DFT results

1. KTb$_2$CuS$_4$ (Cmcm): DFT (r2SCAN) (remark: 4f levels left out) E$_{hull}$ 0.0 meV per atom, ρ 4.97 g/cm^3
2. PbTi$_2$O$_5$ (Pmmn), conduction electrons: r²SCAN with spin–orbit coupling thermopower at 900 K for a doping level of 1e+18 cm⁻³ -732 μV/K, thermopower at 900 K for a doping level of 1e+19 cm⁻³ -533 μV/K, thermopower at 900 K for a doping level of 1e+20 cm⁻³ -335 μV/K, thermopower at 900 K for a doping level of 1e+21 cm⁻³ -138 μV/K
3. Na$_2$Cd$_3$(P$_2$O$_7$)$_2$ (P$\bar{1}$): DFT (r2SCAN) frequency of the highest polar LO mode 1243 cm⁻¹
4. M'-type LuTaO$_4$: DFT (r2SCAN) static dielectric constant ε$_0$ 18.1 [experiment: static permittivity 16.2 (M'-type fergusonite, P2/a, ceramic, 300 K, infrared reflectivity fit)]
5. Ir$_3$Si$_4$ (Pnma), 600 K: DFT (r2SCAN) (remark: metallic, and in good metals electrons carry most of the heat; the lattice part leaves out scattering by electrons, so may be too high) κ$_L$ along a in a single 100 nm grain 2.7 W/m-K, b-axis lattice thermal conductivity of a single 100 nm grain 3.7 W/m-K, lattice thermal conductivity along the c axis within a single 100 nm grain 3.0 W/m-K
6. TbSF (P4/nmm): DFT (r2SCAN) dω_max/dP 4.3 cm-1/GPa, Grüneisen constant of the highest-frequency vibration 1.36, minimum mode Grüneisen parameter for frequencies at or above 50 cm-1 1.36, bulk modulus 117 GPa
7. AuO (C2/c), conduction electrons: r²SCAN with spin–orbit coupling (remark: The undoped crystal's own electrons and holes change the coefficient by 10 μV/K or more up to 10²¹ per cm³ at 300 K, up to 10²¹ at 600 K and up to 10²¹ at 900 K, and the second set's often at heavier doping and lower temperature too. Those values hang on the overlap, and on giving electrons and holes the same relaxation time. r2SCAN can close a real gap. HSE06 gives these bands a gap of 0.08 eV) thermopower at room temperature for a doping level of 1e+18 cm⁻³ -4 μV/K, thermopower at room temperature for a doping level of 1e+19 cm⁻³ -4 μV/K, thermopower at room temperature for a doping level of 1e+20 cm⁻³ -8 μV/K, thermopower at room temperature for a doping level of 1e+21 cm⁻³ -33 μV/K
8. BiSb3S6 (P21/m), electrons: HSE06 with spin–orbit coupling (PF/τ)_max (300 K) 4.2 ×10¹⁰ W/(m K² s), (PF/τ)_max (600 K) 9.1 ×10¹⁰ W/(m K² s), (PF/τ)_max (900 K) 14 ×10¹⁰ W/(m K² s)
9. NiFeO(PO4) (Pnma): r²SCAN+U and HSE06 centre of the most intense infrared absorption band 1017 cm⁻¹, integrated intensity of the strongest infrared absorption band 1324 km/mol, total IR intensity 7219 km/mol, frequency of the highest polar LO mode 1191 cm⁻¹
10. MgIn2O4 (Imma), at 300 K: DFT (r2SCAN) 50% thermal conductivity accumulation frequency at 100 nm grain size 87 cm⁻¹, 90% thermal conductivity accumulation frequency at 100 nm grain size 221 cm⁻¹
11. BiSbTe$_3$ (R3m): r²SCAN+rVV10 vibrational free energy at 50 K 14 meV per atom, vibrational free energy at 100 K 4 meV per atom, vibrational free energy at 200 K -30 meV per atom, vibrational free energy at 298 K -76 meV per atom, vibrational free energy at 600 K -262 meV per atom, vibrational free energy at 1000 K -569 meV per atom
12. BaSrGa$_4$O$_8$ (Imm2): DFT (r2SCAN) rms displacement u$_{rms}$ of Ba along [100] at T = 298 K 0.095 Å, rms vibrational amplitude of Ba in the b direction at 298 K 0.096 Å, 298 K rms displacement ⟨u_c²⟩^(1/2) of barium atoms 0.125 Å, rms displacement u$_{rms}$ of Sr along [100] at T = 298 K 0.087 Å, rms vibrational amplitude of Sr in the b direction at 298 K 0.083 Å, 298 K rms displacement ⟨u_c²⟩^(1/2) of strontium atoms 0.092 Å